W3CrSi8 (P4/mmm) by r²SCAN => mass per unit volume 8.79 g/cm^3, energy above the lowest-energy combination of other phases 21 meV atom⁻¹, cohesive energy 5.67 eV/atom, electronic DOS g(EF) 0.07 per eV per atom
double perovskite Cs₂AgGaBr₆ (Fm-3m, no. 225), gap: HSE06, wavelength: 589, thickness: 500 by r2SCAN+rVV10 with independent particles and HSE06's gap, where absorption reaches 1 per μm (remark: 0.81 eV above the gap) => photon energy at α = 1 × 10⁴ cm⁻¹ 1.86 eV
caesium lead chloride (P2₁3, no. 198) by r2SCAN+rVV10 => V/N 37.4 Å³ per atom; vs measured: CsPbCl3 (Pm-3m): volume 35.22 Å³/atom (diffraction)
RbLiCu₂S₃ (Ama2, no. 40) by r²SCAN => magnetic moment per atom 0.00 μ_B/atom
Li₅AlSi₂ (Pmmn, no. 59) by PBE => heat of formation -0.26 eV/atom
Co-åkermanite (Ca₂CoSi₂O₇) by r2SCAN+U => maximum altermagnetic spin splitting 0.00 eV, average AM spin splitting 0.000 eV, energy of the lowest non-altermagnetic order relative to the lowest altermagnetic order 0.0 meV per magnetic atom
NiCrF₅ (C2/c, no. 15) by r2SCAN+U => heat of formation -2.65 eV/atom
MnCrVS₃ (Cc, no. 9) by r²SCAN => largest local moment 4.19 μB, net magnetization 0.00 T, energy gain of the FM state over the most stable alternative spin configuration -177.9 meV per magnetic atom